With PET-OMAD-S (machine-learned potential), we obtain for CSi4 in R-3m a volume of 15.7 Å³/atom. Calculations on Zn2AsI in #187 (at 0.5 GPa) with revPBE yield a volume of 23.7 Å³/atom. In the lab, unstrained Al2O3 (C2/m) shows a volume of 9.37 Å³/atom (diffraction). Calculations on θ-aluminium oxide in #12 (+2% biaxial strain in the (001) plane) with revPBE+D3(BJ) yield a volume of 9.6 Å³/atom. With PBEsol, we obtain for AuCu3Sn4 in #12 (-2.25% biaxial strain in the (001) plane) a volume of 18.8 Å³/atom.